{"compound": "trigonal NbMoCN", "space_group": "No. 156", "system": "substitutional P impurity at the C site (PC), 1 in 9", "method": "optB88-vdW", "remark": "doubtful: it includes the strain energy of another functional's geometry", "substitution energy [eV]": 0.58}
{"compound": "Heusler MnRh2Ge", "system": "(1 1 0) slab, 8.5 Å film", "method": "DFT-PBEsol", "DOS within ~0.2 eV of EF [states/eV per atom]": 0.592, "spin polarization near EF [%]": 26.96, "largest on-site spin moment [Bohr magnetons]": 3.884}
{"compound": "Ti2InC MAX phase", "method": "DFT (LDA)", "DOS within ~0.4 eV of EF [states/eV per atom]": 0.379}
{"compound": "MnP-type PdSi", "space_group": "Pnma", "system": "(100) surface, 11.2 Å film", "method": "DFT (r2SCAN)", "remark": "doubtful: it includes the strain energy of another functional's geometry", "surface energy [J m⁻²]": 1.66}
{"compound": "orthorhombic ordered Si1.5Ge0.5C", "space_group": "No. 44", "system": "(1 0 0) slab, 4.8 Å film", "method": "DFT (r2SCAN)", "work function φ [eV]": 5.34}
{"compound": "monoclinic Y2TaNbO8", "space_group": "No. 5", "method": "DFT-PBE", "one-third of the trace of the high-frequency dielectric tensor": 4.699, "zero-frequency electronic refractive index (directional average)": 2.168}
{"compound": "trigonal ordered Cd0.5Zn0.5S", "space_group": "No. 156", "system": "substitutional Sb impurity at the Cd site (SbCd), 25% Sb", "method": "mBJ", "remark": "doubtful", "net magnetic moment of the simulation cell (spin only) [Bohr magnetons]": 1}
{"compound": "cubic ordered Mg0.75Cd0.25O", "space_group": "No. 215", "method": "DFT-PBEsol", "ρ_calc [g/cm³]": 4.013, "average nearest-neighbor distance [Å]": 2.011, "lattice parameter a [Å]": 4.690, "average distance between Cd and its 4 nearest neighbours [Å]": 2.175, "average distance between Mg and its 4 nearest neighbours [Å]": 1.987}
{"compound": "Hg2ZnSeTe2", "space_group": "I-4m2", "system": "(100) surface, 9.0 Å film", "method": "DFT-PBE", "average nearest-neighbor distance [Å]": 2.656, "slab thickness d between the centres of the outermost atoms [Å]": 7.208, "shortest interatomic distance [Å]": 2.625}
{"compound": "rhombohedral Ga2CS", "space_group": "No. 160", "system": "neutral vacant Ga site (VGa) (4-fold site), 28-atom cell", "method": "PW91", "remark": "doubtful: the moment doesn't fit the electron count, so bands are partly filled on this k-mesh", "net magnetic moment of the simulation cell (spin only) [Bohr magnetons]": 0.782, "largest on-site spin moment [Bohr magnetons]": 0.346}
{"compound": "hexagonal NbWSe4", "space_group": "No. 187", "system": "neutral vacant Se site (VSe) (next to 3 W), 24-atom cell", "method": "optB88-vdW", "remark": "doubtful", "DOS within ~0.4 eV of EF [states/eV per atom]": 0.487}
{"compound": "hexagonal Cr2SbTe", "space_group": "No. 187", "method": "DFT (LDA)", "DOS within ~0.2 eV of EF [states/eV per atom]": 0.688, "mean Fermi speed [10⁵ m/s]": 3.700, "spin polarization near EF [%]": 26.14, "largest on-site spin moment [Bohr magnetons]": 2.780}
{"compound": "ThTe2I2", "space_group": "C2/m", "system": "sheet, 2 layers", "method": "DFT-PBEsol", "electron affinity [eV]": 4.34}
{"compound": "TiO2-II", "space_group": "No. 60", "system": "neutral vacant Ti site (VTi), 24-atom cell", "method": "rSCAN", "net magnetic moment of the simulation cell (spin only) [Bohr magnetons]": 4, "largest on-site spin moment [Bohr magnetons]": 0.662}
{"compound": "α-SnSe", "system": "two-dimensional (2D) nanosheet, 4 layers", "method": "rev-vdW-DF2", "IP [eV]": 4.57, "lab value": "SnSe (orthorhombic (GeS-type, Pnma)): ionisation energy 4.92 eV ((100) face, XPS secondary cut-off)"}
{"compound": "GaN", "system": "substitutional Mn impurity at the Ga site (MnGa), under +4.5% of biaxial strain in the (0001) plane, 1 in 18", "method": "DFT-PBE", "lattice parameter a [Å]": 3.364, "lattice parameter c [Å]": 5.115, "average nearest-neighbor distance at the 4-coordinate dopant site [Å]": 2.030, "change in average atomic volume [%]": -0.593}